First-principles data

## InGa3Se4 in P3m1
PBE+D3(BJ) results
elastic stiffness constant C13: 11.93 GPa
elastic stiffness constant C33: 35.80 GPa
elastic stiffness constant C44: 10.20 GPa
isotropic Poisson ratio (VRH): 0.252

## Mg3SeTe2 in I-4m2
DFT-PBEsol results
elastic stiffness constant C13: 34.85 GPa
elastic stiffness constant C33: 46.66 GPa
elastic stiffness constant C44: 17.62 GPa
isotropic Poisson ratio (VRH): 0.357
longitudinal wave speed cL in a polycrystal: 3.930 km s⁻¹
polycrystalline transverse sound velocity: 1.851 km s⁻¹

## PdRu in #123
DFT-PBE results
elastic stiffness constant C13: 184.1 GPa
elastic stiffness constant C33: 325.7 GPa
elastic stiffness constant C44: 148.7 GPa
isotropic Poisson ratio (VRH): 0.295
longitudinal wave speed cL in a polycrystal: 5.721 km s⁻¹
polycrystalline transverse sound velocity: 3.085 km s⁻¹

## In3P2As in I-4m2
DFT-PBE results
elastic stiffness constant C13: 40.24 GPa
elastic stiffness constant C33: 77.17 GPa
elastic stiffness constant C44: 35.97 GPa
isotropic Poisson ratio (VRH): 0.279
hardness (Vickers, empirical estimate): 4.152 GPa
longitudinal wave speed cL in a polycrystal: 4.318 km s⁻¹

## BaAlGe in #187
DFT-PBEsol results
elastic stiffness constant C13: 22.93 GPa
elastic stiffness constant C33: 69.45 GPa
elastic stiffness constant C44: 36.75 GPa
isotropic Poisson ratio (VRH): 0.197
longitudinal wave speed cL in a polycrystal: 4.479 km s⁻¹
polycrystalline transverse sound velocity: 2.753 km s⁻¹

## TiMoN2 in #187
DFT-PBEsol results
elastic stiffness constant C13: 146.2 GPa
elastic stiffness constant C33: 765.7 GPa
elastic stiffness constant C44: 223.4 GPa

## KSr2AsBr2 in #187
PBE+D3(BJ) results
elastic stiffness constant C13: 12.31 GPa
elastic stiffness constant C33: 55.05 GPa
elastic stiffness constant C44: 14.07 GPa
isotropic Poisson ratio (VRH): 0.275
longitudinal wave speed cL in a polycrystal: 3.516 km s⁻¹
polycrystalline transverse sound velocity: 1.959 km s⁻¹

## ScInO3 in #161
DFT-PBEsol results
elastic stiffness constant C13: 118.6 GPa
elastic stiffness constant C33: 229.9 GPa
elastic stiffness constant C44: 71.24 GPa
isotropic Poisson ratio (VRH): 0.322
longitudinal wave speed cL in a polycrystal: 6.889 km s⁻¹
polycrystalline transverse sound velocity: 3.527 km s⁻¹

## In4Se3S in P3m1
PBE+D3(BJ) results
elastic stiffness constant C13: 11.11 GPa
elastic stiffness constant C33: 34.57 GPa
elastic stiffness constant C44: 6.86 GPa

## CuGaS2 in R-3m
DFT (LDA) results
elastic stiffness constant C13: 73.49 GPa
elastic stiffness constant C33: 173.2 GPa
elastic stiffness constant C44: 47.66 GPa
isotropic Poisson ratio (VRH): 0.297
longitudinal wave speed cL in a polycrystal: 5.679 km s⁻¹
polycrystalline transverse sound velocity: 3.049 km s⁻¹

## Cd2AsI in #156
PBE+D3(BJ) results
remark: doubtful
elastic stiffness constant C13: 10.19 GPa
elastic stiffness constant C33: 36.91 GPa
elastic stiffness constant C44: 2.51 GPa

## Al2AgCu in #187
DFT-PBEsol results
elastic stiffness constant C13: 71.72 GPa
elastic stiffness constant C33: 228.2 GPa
elastic stiffness constant C44: 38.09 GPa
Drude plasma energy ħω_p averaged over directions: 6.931 eV
ħω_p,ab: 7.039 eV
unscreened plasma frequency along c: 6.712 eV

## ordered Ga0.4Al0.6As in #160
DFT (LDA) results
elastic stiffness constant C13: 38.28 GPa
elastic stiffness constant C33: 149.0 GPa
elastic stiffness constant C44: 37.48 GPa
isotropic Poisson ratio (VRH): 0.261
hardness (Vickers, empirical estimate): 6.433 GPa
longitudinal wave speed cL in a polycrystal: 5.460 km s⁻¹

## Cu2ClBr in P3m1
GFN1-xTB (tight binding) results
elastic stiffness constant C13: 43.45 GPa
elastic stiffness constant C33: 82.84 GPa
elastic stiffness constant C44: 9.70 GPa

## HgSbO2 in #166
DFT-PBEsol results
remark: doubtful: it relaxed to a cell whose proportions differ from the given one's by over 8%
elastic stiffness constant C13: 10.80 GPa
elastic stiffness constant C33: 23.60 GPa
elastic stiffness constant C44: 1.21 GPa
isotropic Poisson ratio (VRH): 0.379

## AgAl in #166
DFT-r2SCAN results
elastic stiffness constant C13: 63.58 GPa
elastic stiffness constant C33: 202.0 GPa
elastic stiffness constant C44: 31.33 GPa
isotropic Poisson ratio (VRH): 0.373
longitudinal wave speed cL in a polycrystal: 4.527 km s⁻¹
polycrystalline transverse sound velocity: 2.035 km s⁻¹

## MoAs in I41md, on the lattice of NbAs
DFT (LDA) results
elastic stiffness constant C13: 102.0 GPa
elastic stiffness constant C33: 207.3 GPa
elastic stiffness constant C44: 79.22 GPa

## PdAl in #166
DFT-r2SCAN results
elastic stiffness constant C13: 104.4 GPa
elastic stiffness constant C33: 333.4 GPa
elastic stiffness constant C44: 57.54 GPa
isotropic Poisson ratio (VRH): 0.335
longitudinal wave speed cL in a polycrystal: 5.562 km s⁻¹
polycrystalline transverse sound velocity: 2.768 km s⁻¹

## MgBeSe2 in #186
DFT-PBE results
elastic stiffness constant C13: 32.71 GPa
elastic stiffness constant C33: 124.0 GPa
elastic stiffness constant C44: 19.26 GPa

## yttrium monoaluminate in #156
PBE+D3(BJ) results
elastic stiffness constant C13: 57.77 GPa
elastic stiffness constant C33: 73.36 GPa
elastic stiffness constant C44: 51.83 GPa
isotropic Poisson ratio (VRH): 0.316
longitudinal wave speed cL in a polycrystal: 5.739 km s⁻¹
polycrystalline transverse sound velocity: 2.977 km s⁻¹
observed: YAlO3 (Pnma): longitudinal speed of sound = 8.127 km/s (isotropic value from measured K); YAlO3 (perovskite structure, Pnma): transverse speed of sound = 4.57 km/s (polycrystal)

## ordered GaTe0.5Se0.5 in #186
rev-vdW-DF2 results
elastic stiffness constant C13: 10.22 GPa
elastic stiffness constant C33: 33.72 GPa
elastic stiffness constant C44: 8.31 GPa
isotropic Poisson ratio (VRH): 0.250

## Ba2MnFeO6 in #123
DFT-PBEsol results
elastic stiffness constant C13: 109.6 GPa
elastic stiffness constant C33: 255.2 GPa
elastic stiffness constant C44: 123.7 GPa
largest local magnetic moment (spin contribution): 2.695 Bohr magnetons

## Au3TaSe3S in #160
DFT-PBE results
elastic stiffness constant C13: 22.39 GPa
elastic stiffness constant C33: 50.70 GPa
elastic stiffness constant C44: 19.18 GPa

## InBSb2 in #156
DFT-PBE results
elastic stiffness constant C13: 36.62 GPa
elastic stiffness constant C33: 118.6 GPa
elastic stiffness constant C44: 22.30 GPa
isotropic Poisson ratio (VRH): 0.311
hardness (Vickers, empirical estimate): 3.197 GPa
longitudinal wave speed cL in a polycrystal: 3.688 km s⁻¹

## PbMg2SSe2 in P-3m1
DFT-PBE results
elastic stiffness constant C13: 38.96 GPa
elastic stiffness constant C33: 108.2 GPa
elastic stiffness constant C44: 38.23 GPa

## PbSi3C4 in #156
GFN1-xTB (tight binding) results
elastic stiffness constant C13: 74.72 GPa
elastic stiffness constant C33: 382.4 GPa
elastic stiffness constant C44: 87.19 GPa

## elemental selenium in #152
PBE+D3(BJ) results
elastic stiffness constant C13: 27.01 GPa
elastic stiffness constant C33: 99.05 GPa
elastic stiffness constant C44: 37.34 GPa
isotropic Poisson ratio (VRH): 0.222
observed: C13 = 20.2 GPa (at room temperature, on a single crystal), C33 = 83.6 GPa (single crystal), C44 = 14.8 GPa (trigonal, single crystal, 298 K), Poisson's ratio = 0.27 (trigonal, isotropic value calculated from elastic data)

## ordered GaSe0.75S0.25 in #156
PBE+D3(BJ) results
elastic stiffness constant C13: 10.13 GPa
elastic stiffness constant C33: 39.39 GPa
elastic stiffness constant C44: 9.47 GPa
isotropic Poisson ratio (VRH): 0.246

## CuInSe2 in P63/mmc
r2SCAN+D4 results
elastic stiffness constant C13: 42.10 GPa
elastic stiffness constant C33: 194.5 GPa
elastic stiffness constant C44: 0.36 GPa
isotropic Poisson ratio (VRH): 0.421
observed: CuInSe2 (I-42d): Poisson's ratio = 0.35 (polycrystal, 295 K, from pulse-echo speeds of sound)

## δ-WN in P-6m2
DFT-r2SCAN results
elastic stiffness constant C13: 282.9 GPa
elastic stiffness constant C33: 732.5 GPa
elastic stiffness constant C44: 129.1 GPa
isotropic Poisson ratio (VRH): 0.302
longitudinal wave speed cL in a polycrystal: 6.319 km s⁻¹
polycrystalline transverse sound velocity: 3.362 km s⁻¹

## 1T-platinum(IV) selenide
PBE+D3(BJ) results
elastic stiffness constant C13: 43.45 GPa
elastic stiffness constant C33: 63.39 GPa
elastic stiffness constant C44: 45.98 GPa
isotropic Poisson ratio (VRH): 0.242
observed: PtSe2 (layered, P-3m1): C33 = 31.8 GPa (film, low-frequency Raman and coherent phonon spectroscopy)

## YSc2GaN4 in P4/mmm
DFT-PBE results
elastic stiffness constant C13: 119.0 GPa
elastic stiffness constant C33: 340.9 GPa
elastic stiffness constant C44: 127.0 GPa
isotropic Poisson ratio (VRH): 0.223
longitudinal wave speed cL in a polycrystal: 8.001 km s⁻¹
polycrystalline transverse sound velocity: 4.779 km s⁻¹